crystal	symmetry	case	theory	calculated band gap [eV]	measured
HgTiN$_2$	P3m1	(11$\bar{2}$0) slab, film thickness 5.1 Å	AM05	1.47	-
beta-Ga2O3	C2/m	-	DFT (PBE)	2.30	band gap = 4.9 eV (monoclinic)
tetragonal LaC2	I4/mmm	-	WC	0.00	band gap = 0 eV (a metal, no gap)
ZnAl$_2$S$_4$ (zinc thioaluminate)	R3m	-	rVV10	0.17	ZnAl2S4 (layered hexagonal): band gap = 4.36 eV
Bi$_2$Te$_3$ (bismuth(III) telluride)	R$\bar{3}$m	atomically thin sheet, layer count 2	DFT-LDA	0.50	Bi2Te3 (rhombohedral tetradymite, R-3m): band gap = 0.14 eV (film, 10 layers, 300 K, ARPES)
ordered Cd$_{0.5}$Zn$_{0.5}$Mo$_{0.5}$W$_{0.5}$O$_4$	P2	-	PBE0@PBE	4.98	-
CoCu	R-3m	-	AM05	0.00	-
ordered Ga$_{0.5}$Al$_{0.5}$As$_{0.5}$Sb$_{0.5}$	P3m1	(11$\bar{2}$0) slab, film thickness 8.4 Å	DFT-LDA	1.11	-